Simulation summary

- zinc-blende ZnSe (space group F-43m): a hybrid's calculation of manganese's light (HSE06 ΔSCF on r²SCAN+U's structure, scaled to measurement) E_em(Mn²⁺) 2.153 eV